DFT results

[WC] ordered Ta0.5Nb0.5C (P3m1): DOS within ~0.4 eV of EF = 0.331 states/eV per atom
[PBE+D3(BJ)] SnMoSe4 (P-3m1), at 3 gigapascals: DOS within ~0.4 eV of EF = 0.285 states/eV per atom
[PBEsol] TaW2O8 (Amm2), +0.8% uniaxial deformation along [010]: DOS within ~0.4 eV of EF = 0.192 states/eV per atom, strain energy per atom = 0.826 meV atom⁻¹, stress along the uniaxial loading direction (positive for tension) = 3.165 GPa
[r²SCAN] HfTi2TaO8 (Cmmm) (remark: doubtful): DOS within ~0.4 eV of EF = 0.250 states/eV per atom, spin polarisation in the vicinity of the Fermi level = 78.03 %
[LDA] HfWTi2O8 (Cm), +1.5% uniaxial deformation along [010]: DOS within ~0.4 eV of EF = 0.316 states/eV per atom, strain energy per atom = 2.654 meV atom⁻¹, stress along the uniaxial loading direction (positive for tension) = 4.897 GPa
[PBEsol] V4AlN3 (P63/mmc), on the lattice of Cr4AlN3: DOS within ~0.4 eV of EF = 0.756 states/eV per atom
[PBE] HgBa2Ca2Cu3O8 (P4/mmm), +1% (001) biaxial strain (remark: doubtful: the average over energy may be far from the value at the Fermi level itself, and can even change the other way): DOS within ~0.4 eV of EF = 0.161 states/eV per atom
[PBE+U] CuIn2Al3O8 (Cm), -1.5% (001) biaxial strain: DOS within ~0.4 eV of EF = 0.051 states/eV per atom
[r²SCAN] RuCo3NiSi10 (Cm): DOS within ~0.4 eV of EF = 0.325 states/eV per atom
[PW91] Ru6Ir (P-3m1), at 6 GPa: DOS within ~0.4 eV of EF = 0.867 states/eV per atom
[rev-vdW-DF2] delta-MoN (P6_3mc): DOS within ~0.4 eV of EF = 0.410 states/eV per atom, ΔE relative to P63/mmc = -10.58 meV atom⁻¹
[MS2] WTiO4 (Pmn2_1), biaxially strained by +2% in the (001) plane, cell otherwise fixed: DOS within ~0.4 eV of EF = 0.404 states/eV per atom
[PBEsol] Mn3AgN (P-4m2): DOS within ~0.4 eV of EF = 0.821 states/eV per atom, largest single-site spin moment (m_max) = 2.895 μ_B; vs measured: Mn3AgN (Pm-3m): ordered moment = 3.1 μB (powder, for Mn, 4.2 K, neutron diffraction)
[PBE] RuCuAl4 (P4/nmm), +1% (001) biaxial strain: DOS within ~0.4 eV of EF = 0.425 states/eV per atom, strain energy per atom = 1.564 meV atom⁻¹, mean in-plane normal stress in the tension-positive convention = 1.622 GPa
[LAK] ordered Ta0.5Nb0.5N (P-6): DOS within ~0.4 eV of EF = 0.100 states/eV per atom
[PBEsol] WMoSi4 (Cmme): DOS within ~0.4 eV of EF = 0.115 states/eV per atom
[PBEsol] YCu4Al8 (I4/mmm), +1.5% (001) biaxial strain: DOS within ~0.4 eV of EF = 0.278 states/eV per atom, strain energy per atom = 4.548 meV atom⁻¹, mean in-plane normal stress in the tension-positive convention = 3.321 GPa
[PBE] Ta5NbC2N4 (Cm), +3% uniaxial strain along [001], other dimensions held: DOS within ~0.4 eV of EF = 0.241 states/eV per atom, strain energy per atom = 15.32 meV atom⁻¹, stress along the uniaxial loading direction (positive for tension) = 13.81 GPa
[PBEsol] WNb2Mo3Co7 (R3m), biaxially strained by +1.5% in the (11-20) plane, cell otherwise fixed: DOS within ~0.4 eV of EF = 1.219 states/eV per atom, spin polarisation in the vicinity of the Fermi level = -7.31 %, largest single-site spin moment (m_max) = 1.111 μ_B, strain energy per atom = 11.22 meV atom⁻¹, mean in-plane normal stress in the tension-positive convention = 9.123 GPa
[vdW-DF2] NbSn2 (Fddd), +2.4% uniaxial deformation along [001]: DOS within ~0.4 eV of EF = 0.543 states/eV per atom
[LDA] NbSTe (P-3m1), constrained to the MoSTe lattice (remark: doubtful): DOS within ~0.4 eV of EF = 0.796 states/eV per atom
[r²SCAN] Ta3Si4C5Ge2 (Cm): DOS within ~0.4 eV of EF = 0.268 states/eV per atom
[PBE] CoNiGeSi (Pmm2), -2.25% uniaxial deformation along [100]: DOS within ~0.4 eV of EF = 0.420 states/eV per atom, spin polarisation in the vicinity of the Fermi level = -21.03 %, largest single-site spin moment (m_max) = 0.501 μ_B
[r²SCAN] RuIr3O8 (C2/m): DOS within ~0.4 eV of EF = 0.457 states/eV per atom